Calculated properties

We ran DFT-PBEsol on PdCoO<sub>2</sub> delafossite and found that its cell volume per atom is 10.1 Å3/atom.
When InGaAlSb<sub>3</sub> (P3m1, trigonal) ((0001) plane strained biaxially by -1.2%) is calculated with PET-OMat-S+D3(BJ) (machine-learned potential), the cell volume per atom is 30.4 Å3/atom.
When FeMnPtNi (Pmmm, orthorhombic) is calculated with MACE-MPA-0 (machine-learned potential), the cell volume per atom is 13.1 Å3/atom.
When Sc<sub>3</sub>InGaN<sub>5</sub> (I4mm, tetragonal) (+1% [001] uniaxial strain) is calculated with SevenNet-0 (machine-learned potential), the cell volume per atom is 11.5 Å3/atom.
We ran DFT-PBE on Cs<sub>3</sub>BiSbI<sub>9</sub> (P3m1, trigonal) and found that its cell volume per atom is 50.3 Å3/atom.
We ran GFN1-xTB (tight binding) on Ga3Al2As5 (R3m) and found that its cell volume per atom is 23.1 Å3/atom.
When titanium monosilicide (TiSi) (Cmmm, orthorhombic) is calculated with DFT-PBE, the cell volume per atom is 14.7 Å3/atom.
We ran DFT (r2SCAN) on HfSi<sub>2</sub>N<sub>4</sub> (P2<sub>1</sub>/m, monoclinic) and found that its cell volume per atom is 12.2 Å3/atom.
We ran revTPSS on rock-salt ZrN (Fm-3m) and found that its cell volume per atom is 12.0 Å3/atom. In experiments on it, the volume is 11.99 Å³/atom (diffraction).
We ran WC on BC8 elemental tin and found that its cell volume per atom is 31.4 Å3/atom. When Sn (I41/amd) is measured, the volume is 27.06 Å³/atom (298 K, diffraction).
When VCr<sub>2</sub>Sn (Fm-3m, cubic) is calculated with DFT-PBEsol (remark: doubtful), the cell volume per atom is 14.2 Å3/atom.
When GeSiO<sub>4</sub> (Fmmm, orthorhombic) is calculated with DFT-PBE, the cell volume per atom is 20.1 Å3/atom.
We ran PBE+D3(BJ) on Al<sub>2</sub>SeTe<sub>2</sub> (R-3m, rhombohedral) and found that its cell volume per atom is 24.6 Å3/atom.
We ran DFT-PBEsol on TaNbN<sub>2</sub> (Cm, monoclinic) ((010) plane strained biaxially by -2%) and found that its cell volume per atom is 12.5 Å3/atom.
When erbium orthotantalate (ErTaO<sub>4</sub>) (I-4m2, tetragonal) is calculated with DFT-PBEsol, the cell volume per atom is 14.5 Å3/atom. Experimentally, ErTaO4 (P2/c) has a volume of 12.17 Å³/atom (diffraction).
When hafnium zirconate (HfZrO<sub>4</sub>) (P2<sub>1</sub>/m, monoclinic) is calculated with PET-OMat-S (machine-learned potential), the cell volume per atom is 11.4 Å3/atom.
When PbBi<sub>2</sub>ZrO<sub>6</sub> (I-42m, tetragonal) is calculated with SevenNet-l3i5 (machine-learned potential), the cell volume per atom is 16.3 Å3/atom.
We ran DFT-PBEsol on SnGe (P6<sub>3</sub>/mmc, hexagonal) and found that its cell volume per atom is 23.4 Å3/atom.
When PbAl<sub>2</sub>HfO<sub>6</sub> (R32, rhombohedral) is calculated with PET-OMAD-S (machine-learned potential), the cell volume per atom is 10.4 Å3/atom.
We ran PET-OMAD-S (machine-learned potential) on Cu3TaSe3S (R3m) (+1.5% biaxial strain in the (11-20) plane) and found that its cell volume per atom is 21.8 Å3/atom.
When SnCSi<sub>2</sub>O<sub>8</sub> (P3m1, trigonal) (P = 1.5 GPa) is calculated with DFT-PBEsol, the cell volume per atom is 17.3 Å3/atom.
When rutile hafnium(IV) oxide is calculated with BLYP, the cell volume per atom is 13.1 Å3/atom. Experiment gives HfO2 (P21/c) a volume of 11.53 Å³/atom (diffraction).
We ran DFT-PBE on HfWO<sub>4</sub> (Pc, monoclinic) and found that its cell volume per atom is 11.1 Å3/atom.
We ran MACE-MPA-0 (machine-learned potential) on TiCoNiAl (P4mm, tetragonal) and found that its cell volume per atom is 12.6 Å3/atom.